HgIBr (space group Pmmn, no. 59) | HSE06 | calculated band gap: 2.0 eV; vs measured: HgIBr (alloy, Cmc21): band gap 2.7 eV (approximate absorption edge from UV-vis diffuse reflectance)
Cd2Pt3NaH (space group P4/mmm, no. 123) | r2SCAN | calculated band gap: 0.0 eV